Simulation summary

PBEsol run on NaAu2N in P4/mmm finished: lowest zone-centre optic mode frequency (negative when imaginary) = -140.9 1/cm
MACE-MPA-0 (machine-learned potential) run on AgCuNiSn in F-43m finished: lowest zone-centre optic mode frequency (negative when imaginary) = 95.87 1/cm
PET-MAD-S 1.6 (machine-learned potential) run on wurtzite indium(III) phosphide in P63mc, under 1 GPa finished: lowest zone-centre optic mode frequency (negative when imaginary) = 52.39 1/cm
PBEsol run on matlockite-type SrFCl, +3% [100] uniaxial strain, lateral dimensions fixed finished: lowest zone-centre optic mode frequency (negative when imaginary) = 99.29 1/cm, ⟨ε_∞⟩ = 2.954, polarization-averaged long-wavelength refractive index = 1.719; vs experimental value: unstrained SrFCl (tetragonal, P4/nmm): refractive index = 1.651 (at 589 nm, in the basal plane); unstrained SrFCl (P4/nmm): electronic permittivity = 2.71 (in the basal plane)
PET-OMat-S (machine-learned potential) run on CrMnBi2 in P-3m1 finished: lowest zone-centre optic mode frequency (negative when imaginary) = 85.25 1/cm
PBE+D3(BJ) run on NaInBr4 in P3m1, -1.5% uniaxial strain along [11-20] finished: lowest zone-centre optic mode frequency (negative when imaginary) = 30.59 1/cm
MACE-MPA-0 (machine-learned potential) run on NaZn2Ge2 in I4/mmm, uniaxially strained by +1% along [001] finished: lowest zone-centre optic mode frequency (negative when imaginary) = 18.86 1/cm
SevenNet-l3i5+D3(BJ) (machine-learned potential) run on InGaS3 in R3c, (0001) plane strained biaxially by -3% finished: lowest zone-centre optic mode frequency (negative when imaginary) = 44.47 1/cm
PET-OMat-S+D3(BJ) (machine-learned potential) run on Cs2ClBr in R-3m finished: lowest zone-centre optic mode frequency (negative when imaginary) = 46.26 1/cm
rev-vdW-DF2 run on B2NAs in P-6m2 finished: lowest zone-centre optic mode frequency (negative when imaginary) = -274.4 1/cm
PBEsol run on GaAl3N4 in P-43m finished: lowest zone-centre optic mode frequency (negative when imaginary) = 242.7 1/cm, ⟨ε_∞⟩ = 4.904
SevenNet-0 (machine-learned potential) run on Zn3S2Te in I-4m2, (001) plane strained biaxially by -3% finished: lowest zone-centre optic mode frequency (negative when imaginary) = 51.28 1/cm
r2SCAN run on wurtzite mercuric selenide, with the lattice vectors of CdSe finished: lowest zone-centre optic mode frequency (negative when imaginary) = 15.43 1/cm
MEAM (force field) run on hcp Y in P63/mmc, +0.75% uniaxial strain along [11-20] finished: lowest zone-centre optic mode frequency (negative when imaginary) = 97.60 1/cm
rVV10 run on vanadium(IV) sulfide (VS2) in P-3m1 finished: lowest zone-centre optic mode frequency (negative when imaginary) = 211.0 1/cm
PET-MAD-S 1.6 (machine-learned potential) run on rhombohedral Bi in R-3m, +1.5% biaxial strain in the (0001) plane finished: lowest zone-centre optic mode frequency (negative when imaginary) = 79.37 1/cm